rhombohedral TaLaCa2O6 (R-3, No. 148) (10 GPa) was studied in DD-RSH-CAM+SOC, where its calculated band gap equals 6.67 eV.
Within DFT (r2SCAN), alpha-PbO2-type GeO2 (Pbcn) is found to have a calculated band gap of 2.81 eV. Measurements on GeO2 (rutile, P42/mnm) find a band gap of 4.68 eV (10 K, optical absorption).
Within hybrid DFT (HSE06), orthorhombic ZrGeO4 (Cmmm, No. 65) is found to have a calculated band gap of 3.07 eV.
rhombohedral ordered Mg0.6Zn0.4S (R-3m, No. 166) was studied in GW (G₀W₀@r2SCAN), where its calculated band gap equals 2.84 eV.
In3AlAs2Sb2 (Fmm2) was studied in r2SCAN0, where its calculated band gap equals 1.23 eV.
monoclinic Bi3SbO2Te4 (Cm, No. 8) was studied in GW (G₀W₀@r2SCAN), where its calculated band gap equals 1.09 eV.
Within HSEsol, cubic BiZnSrNa (F-43m, No. 216) (at the lattice parameters of NaSrHgBi) is found to have a calculated band gap of 0.40 eV.
trigonal NaGeSb (P3m1, No. 156) was studied in WC, where its calculated band gap equals 0.00 eV.